Simulation summary

Within r²SCAN, monoclinic Al2Ga5La5 (space group C2/m, No. 12) is found to have a NN Ga–Al separation of 2.53 Å, a Ga–Ga nearest-neighbor distance of 2.58 Å, a NN La–Ga separation of 3.16 Å, a La–La nearest-neighbor distance of 3.19 Å and a NN La–Al separation of 3.24 Å. Within r²SCAN, tetragonal AlPd5Sb (space group P4/mmm, No. 123) is found to have a worst-axis ρ0λ of 37.7 ×10⁻¹⁶ Ω m². orthorhombic AgPd2Zr (space group Pmmn, No. 59) was studied in r²SCAN, where its ⟨ε2^inter⟩ (800–2500 nm) equals 24. Within r2SCAN+U, CuSn(SO4)2 (space group P-1) is found to have a Vzz(Cu) of -23.2 ×10²¹ V/m², a quadrupole asymmetry parameter for copper of 0.11, a magnitude of the Cu quadrupole coupling constant of 124 MHz, a maximum copper nuclear quadrupole resonance (NQR) frequency of 61.9 MHz, a Vzz(Sn) of -3.40 ×10²¹ V/m² and a quadrupole asymmetry parameter for tin of 0.88. Within r²SCAN, tetragonal GaPd6Fe (space group P4/mmm, No. 123) is found to have a bulk elastic modulus of 180 GPa. Within r²SCAN, monoclinic Pd3Sr2Si2 (space group C2/m, No. 12) is found to have a reflectivity at 450 nm of 39 %, a reflectivity at 550 nm of 44 %, a reflectivity at 633 nm of 49 % and a reflectivity at 650 nm of 52 %. tetragonal Pt5MnSc4 (space group P4/mmm, No. 123) was studied in r²SCAN, where its stiffness matrix element C11 equals 189 GPa, its stiffness matrix element C12 equals 141 GPa, its stiffness matrix element C13 equals 133 GPa, its stiffness matrix element C33 equals 197 GPa, its stiffness matrix element C44 equals 60.9 GPa and its stiffness matrix element C66 equals 65.4 GPa. KFe2S2 (space group I4/mmm) was studied in r²SCAN, where its formation enthalpy equals -0.8 eV atom⁻¹. Within r²SCAN, Cm2RuH6 (space group Fm-3m) is found to have an atomic volume of 11 Å³ per atom. Within r2SCAN+rVV10, tetragonal CsSb4Cl13 (space group I-4, No. 82) is found to have a magnitude of the Sb quadrupole coupling constant of 321 MHz and a maximum antimony nuclear quadrupole resonance (NQR) frequency of 95.4 MHz. Within r²SCAN, orthorhombic GaRh2Y2 (space group Immm, No. 71) is found to have a mean Y Bader volume of 15.7 Å³, a mean Rh Bader volume of 24.9 Å³ and a mean Ga Bader volume of 18.6 Å³. Within r²SCAN, monoclinic Al2AuRh (space group Cm, No. 8) is found to have a formation enthalpy of -0.7 eV atom⁻¹. orthorhombic TaHf3N (space group Pmn2_1, No. 31) was studied in r²SCAN, where its CIE L* equals 78, its CIE a* equals -3, its colour coordinate b* equals 0.00 and its C*ab equals 3. Within HSE, monoclinic SmLa2Rb3S6 (space group C2/m, No. 12) (remark: 4f levels left out) is found to have a calculated energy gap of 3.4 eV. Within r²SCAN, rhombohedral Fe3Cr2Ge2 (space group R3m, No. 160) is found to have a saturation magnetic polarisation Js of 0.98 T and a Fermi-level spin polarization of -20 %. Within r²SCAN, FeCo7 (space group Immm) is found to have a wavelength of the reflectance dip of 620 nm and a reflectance at the local minimum of the reflection spectrum of 44 %. Within r²SCAN, Ag4PdF7 (space group P1) is found to have a formation enthalpy of -1.3 eV atom⁻¹. As measured, NdSb (Fm-3m) has a volume of 31.70 Å³/atom (diffraction). B1 NdSb was studied in r2SCAN+rVV10, where its atomic volume equals 32 Å³ per atom. Within r2SCAN+rVV10, TlLaBr4 (space group C2/c) is found to have an n-type DOS effective mass of 15 mₑ, an effective density of states in the conduction band at room temperature of 1.5e+21 cm⁻³, an energy difference between the first and second conduction bands of 0.00 eV, a hole effective mass of 3.9 mₑ, a hole density-of-states effective mass of 7.0 mₑ and a Nv at room temperature of 4.6e+20 cm⁻³. HfZr2As2 (space group P4/mbm) was studied in r²SCAN, where its unscreened free-electron (Drude) plasma energy equals 2.61 eV, its lowest plasmon frequency equals 19.05 eV, its solar absorptance αs (opaque) equals 46 %, its visible light transmittance of a 10 nm film equals 28 %, its width of the hyperbolic region equals 0.00 eV and its ⟨ε2^inter⟩ (800–2500 nm) equals 41. Sc3Co2RuSn3 (space group P-62m) was studied in r²SCAN, where its free-carrier plasma frequency equals 1.75 eV, its rms band velocity at the Fermi level equals 1.92 ×10⁵ m/s, its ρ0 × λ equals 33.9 ×10⁻¹⁶ Ω m², its lowest Drude plasma frequency equals 1.44 eV, its maximum plasma frequency equals 1.88 eV and its ρλ product along the best axis equals 30.2 ×10⁻¹⁶ Ω m². Within r2SCAN+rVV10, La4Te2SeS (space group P2/m) is found to have a bulk elastic modulus of 69 GPa. tetragonal Ni14FeP (space group P4/mmm, No. 123) was studied in r²SCAN, where its magnetic moment per atom equals 0.7 μB per atom. Experimentally, InS (Pnnm) has a smallest direct gap of 2.44 eV (single crystal, 300 K, optical measurements) and a band gap of 1.9 eV (single crystal, 300 K, optical measurements). InS (space group Immm) was studied in HSE, where its calculated smallest direct gap equals 2.34 eV and its calculated Eg (with SOC) equals 2.23 eV. Within r2SCAN+rVV10 shifted to the HSE06 gap, rhombohedral Bi2Au3Cs3 (space group R-3m, No. 166) is found to have a calculated excess of the optical onset over the energy gap of 0.24 eV, a direct-transition absorption onset at α = 10 × 10⁴ cm⁻¹ of 2.00 eV, a direct-transition absorption coefficient α(589 nm) of 16 per μm and a photovoltaic efficiency limit of a 0.5 μm film from direct optical transitions of 22.7 %. orthorhombic Fe2Si (space group Pnma, No. 62) was studied in r²SCAN, where its average Bader charge of Fe equals 0.06 e and its average Bader charge of Si equals -0.12 e. monoclinic AuMn2Br8 (space group C2/m, No. 12) was studied in r2SCAN+U+rVV10, where its formation enthalpy equals -0.7 eV atom⁻¹. Within r²SCAN, orthorhombic Zn9Ca3Si2 (space group Immm, No. 71) is found to have a free-carrier plasma frequency of 4.45 eV, an rms band velocity at the Fermi level of 6.08 ×10⁵ m/s, a ρ0 × λ of 16.1 ×10⁻¹⁶ Ω m², a lowest Drude plasma frequency of 3.73 eV, a maximum plasma frequency of 5.59 eV and a ρλ product along the best axis of 10.5 ×10⁻¹⁶ Ω m². rhombohedral Sc2S3 (space group R-3c, No. 167) was studied in r²SCAN, where its hole effective mass in the ab plane equals 0.90 mₑ and its hole effective mass along the c axis equals 0.51 mₑ. Within r2SCAN+U, monoclinic MnSb3P4O16 (space group Pm, No. 6) is found to have a NN P–O separation of 1.51 Å, a NN Mn–O separation of 1.91 Å and a NN Sb–O separation of 1.96 Å. hexagonal In3CuPd2Sc3 (space group P-62m, No. 189) was studied in r²SCAN, where its stiffness matrix element C11 equals 176 GPa, its stiffness matrix element C12 equals 74.6 GPa, its stiffness matrix element C13 equals 79.4 GPa, its stiffness matrix element C33 equals 124 GPa and its stiffness matrix element C44 equals 58.0 GPa. Within r²SCAN, Zr2TaNi (space group P4/mmm) is found to have a free-carrier plasma frequency of 3.80 eV, an rms band velocity at the Fermi level of 3.63 ×10⁵ m/s, a ρ0 × λ of 13.8 ×10⁻¹⁶ Ω m², a lowest Drude plasma frequency of 3.40 eV, a maximum plasma frequency of 3.98 eV and a ρλ product along the best axis of 12.6 ×10⁻¹⁶ Ω m².